Simulation summary

crystal; space group; system; method; remark; highest Γ-point phonon frequency [1/cm]; experiment
aluminum antimonide; No. 216; uniaxial strain ε = -2.4% along [110]; PBEsol; without LO-TO splitting; 317; unstrained AlSb (F-43m): highest zone-centre phonon = 319 cm⁻¹ (infrared reststrahlen reflectivity)
zinc-blende aluminium phosphide; -; uniaxial strain ε = +3.6% along [110]; r²SCAN; without LO-TO splitting; 438; unstrained AlP (F-43m): zone-centre TO phonon = 54.6 meV (300 K)
cubic barium tin oxide; -; uniaxial strain ε = +0.75% along [110]; PET-OMat-S (machine-learned potential); without LO-TO splitting; 571; BaSnO3 (cubic perovskite, Pm-3m): highest zone-centre phonon = 723 cm⁻¹ (single crystal, LO3 mode, flux-grown, far-IR spectroscopy)
zinc-blende gallium bismuthide; -; -1% biaxial strain parallel to (110); PET-MAD-S 1.6 (machine-learned potential); without LO-TO splitting; 191; -
α-gallium(III) nitride; -; shear strain of +3% between the [1-100] and [0001] directions; GFN1-xTB (tight binding); without LO-TO splitting; 461; unstrained GaN (P63mc): highest zone-centre phonon = 692 cm⁻¹ (300 K, inelastic x-ray scattering)
YGa2N3; P-3m1; -; PET-MAD-S 1.6 (machine-learned potential); without LO-TO splitting; 664; -
ordered InP₀.₅As₀.₅; No. 115; -; PET-OMAD-S (machine-learned potential); without LO-TO splitting; 312; -
Cu₃In₄ intermetallic; No. 139; -; PET-OMat-S (machine-learned potential); without LO-TO splitting; 190; -
WMo3O12; Pm; -; rVV10; without LO-TO splitting; 1008; -
GaAlAsSb; P3m1; +5.4% shear strain between [1-100] and [0001]; PET-OMAD-S (machine-learned potential); without LO-TO splitting; 342; -
Mg₂CdZn₃O₆ (magnesium cadmium zinc oxide); No. 8; -2.25% strain along [001], no Poisson relaxation; PBEsol; without LO-TO splitting; 591; -
RuCoGeSi; No. 99; -; PET-OMat-S (machine-learned potential); without LO-TO splitting; 308; -
In4TeSe2S; P3m1; -; PBE+D3(BJ); without LO-TO splitting; 244; -
Mg3ZnO4; Pm-3m; +2.4% shear strain between [001] and [110]; rigid-ion Morse (force field); without LO-TO splitting; 656; -
In2TeSe; R3m; -; PBE+D3(BJ); without LO-TO splitting; 206; -
KMgNdHg intermetallic; No. 216; -; PET-OMat-S (machine-learned potential); without LO-TO splitting; 172; -
GaCuSSe; -; free-standing 2D crystal; PET-OMat-S (machine-learned potential); without LO-TO splitting; 277; -
TiNbRu₂ intermetallic; No. 123; uniaxial strain ε = -0.75% along [110]; PET-OMat-S (machine-learned potential); without LO-TO splitting; 291; -
In₂GaAlSb₄ (indium gallium aluminum antimonide); No. 160; -; SevenNet-l3i5 (machine-learned potential); without LO-TO splitting; 255; -
VW₂N₃ (vanadium tungsten nitride); No. 155; -; SevenNet-l3i5 (machine-learned potential); without LO-TO splitting; 509; -
Pb2HfTiO6; Pmm2; -; SevenNet-l3i5 (machine-learned potential); without LO-TO splitting; 688; -
Cd5S4Se; Cm; -; PET-OMat-S (machine-learned potential); without LO-TO splitting; 276; -
CrTaO4; Cmmm; -2% biaxial strain in the (001) plane; MACE-MPA-0 (machine-learned potential); without LO-TO splitting; 840; -
ordered Ta₀.₅Nb₀.₅C; No. 123; -; PET-MAD-S 1.6 (machine-learned potential); without LO-TO splitting; 515; -